Calculated properties

formula, space group, case, method, remark, result, measured
Nb7Cr, Cmmm, -, r2SCAN, -, density of states within about 0.2 eV of the Fermi energy 1.307 states/eV per atom, -
In4RhCu, I422, -, AM05, -, density of states within about 0.2 eV of the Fermi energy 0.414 states/eV per atom, -
RuSn2, I4/mcm, +1% biaxial strain in the (110) plane, r2SCAN, -, density of states within about 0.2 eV of the Fermi energy 0.591 states/eV per atom; strain energy 2.915 meV atom⁻¹; mean in-plane stress (negative in compression) 2.314 GPa, -
PbCdSn2Se4, P2/m, +0.75% uniaxial strain along [100], r2SCAN, without LO-TO splitting, highest-frequency Γ mode without LO–TO splitting 153 cm-1, -
Hf2Ni2Sn, Cmmm, -, r2SCAN, -, minimum optical phonon frequency ω_min at the Γ point (imaginary modes negative) 86.65 cm-1, -
Hf3ZrCN3, Pmmm, -, r2SCAN+SOC, -, E_form -1.75 eV atom⁻¹, -
MnInGaTe4, I-4, on the lattice of MgInGaTe4, PBEsol+DMFT, -, calculated bandgap 1.29 eV, -
Rb2MnGeS4, I-42m, -, SevenNet-l3i5 (machine-learned potential), -, Debye temperature derived from elastic moduli 183.9 K, -
TiAs, P-6m2, -, TPSS, -, net spin moment 0.41 μB/atom, -
FeInF6, R-3, -, MACE-MPA-0 (machine-learned potential), not the ground state, minimum optical phonon frequency ω_min at the Γ point (imaginary modes negative) 71.40 cm-1, -
NiGe, P4/nmm, -1.5% biaxial strain in the (110) plane, HSE06, -, V/N 12.6 Å3/atom, unstrained NiGe (Pnma): volume 13.40 Å³/atom (diffraction)
YGaCO, R-3m, -, MACE-MPA-0 (machine-learned potential), -, elastic stiffness c44 62.80 GPa; ν_VRH 0.282; longitudinal wave velocity of the polycrystalline aggregate 6.283 km s⁻¹; isotropic aggregate VS 3.461 km s⁻¹; Debye temperature derived from elastic moduli 480.5 K, -
Ni4CuAgAl2, Cmmm, -, PBEsol, -, E_form -0.30 eV atom⁻¹, -
Cs2K2BeBi2, R-3m, -, PET-MAD-S 1.6 (machine-learned potential), -, E_form -0.41 eV atom⁻¹, -
KHfO3, C2/m, -, MACE-MPA-0 (machine-learned potential), -, bulk modulus K 96 GPa, -
LuGaCO, R-3m, -, PBEsol, -, ε(0) 20.8, -